* tetragonal GeO2, +2% uniaxial strain along [110], other dimensions held: HSE calculated band gap E_g 3.6 eV; vs measured: unstrained GeO2 (rutile, P42/mnm): band gap 4.6 eV (single crystal, spectroscopic ellipsometry)